## CsMg2Cd2P3 (space group R-3m)
r²SCAN0 results
average volume per atom: 25.3 Å³ per atom

## CaZn2GaAl (space group F222)
PBEsol results
average volume per atom: 18.5 Å³ per atom

## ordered Mg0.2Cd0.8Te (space group R3m)
LDA results
average volume per atom: 33.5 Å³ per atom

## BiSbNb2O8 (space group Cm)
SevenNet-0 (machine-learned potential) results
average volume per atom: 14.8 Å³ per atom

## Sc3S4 (space group I4/mmm), biaxially strained by +0.8% in the (100) plane
r2SCAN results
average volume per atom: 20.0 Å³ per atom

## ordered Mg0.2Cd0.2Zn0.6S (space group R3m)
HSE06 results
average volume per atom: 21.5 Å³ per atom

## ordered MgSe0.5Te0.5 (space group P3m1)
LDA results
average volume per atom: 28.6 Å³ per atom

## ordered In0.25Al0.75P0.5As0.5 (space group Amm2), +1.2% uniaxial deformation along [100]
r2SCAN results
average volume per atom: 23.0 Å³ per atom

## Lu2S (space group P63mc)
LDA results
average volume per atom: 21.9 Å³ per atom

## Lu2NiZn (space group Amm2)
r2SCAN results
average volume per atom: 19.9 Å³ per atom

## Y3Sc2InN6 (space group C2/m), +3.6% uniaxial deformation along [010]
PBEsol results
average volume per atom: 13.3 Å³ per atom

## strontium disulfide (space group I4/mcm), under 3 GPa pressure
PET-MAD-S 1.6 (machine-learned potential) results
average volume per atom: 22.9 Å³ per atom

## Ag7Al (space group Fm-3m)
r²SCAN+D3(BJ)-ATM results
average volume per atom: 16.8 Å³ per atom

## ordered ZnS0.5Se0.5 (space group P-4m2)
PBEsol results
average volume per atom: 20.7 Å³ per atom

## SnCdS2 (space group R-3m)
LDA results
average volume per atom: 21.2 Å³ per atom

## Hf2TiSe3S3 (space group P1)
PET-OMAD-S+D3(BJ) (machine-learned potential) results
average volume per atom: 20.3 Å³ per atom

## Na3TaSe4 (space group I-42m)
vdW-DF-cx results
average volume per atom: 32.1 Å³ per atom

## Pt3CuAl2 (space group P3m1), biaxially strained by +3.6% in the (0001) plane
EAM (force field) results
remark: doubtful: it relaxed to a cell whose proportions differ from the given one's by over 8%
average volume per atom: 15.0 Å³ per atom

## CdZn2S3 (space group P3m1), biaxially strained by +2.4% in the (11-20) plane
Stillinger-Weber (force field) results
average volume per atom: 21.9 Å³ per atom

## beta-tin, biaxially strained by +0.8% in the (100) plane
LAK results
average volume per atom: 30.4 Å³ per atom
measured: unstrained Sn (I41/amd): volume = 27.05 Å³/atom (diffraction)

## ordered InSb0.75P0.25 (space group Cm)
PET-MAD-S 1.6 (machine-learned potential) results
average volume per atom: 32.5 Å³ per atom

## In5AsSb4 (space group Imm2)
PBEsol results
average volume per atom: 33.3 Å³ per atom

## MnPt5 (space group P2/m)
PBEsol results
average volume per atom: 14.7 Å³ per atom

## Cs5H4F (space group C2/m)
PET-MAD-S 1.6 (machine-learned potential) results
average volume per atom: 31.0 Å³ per atom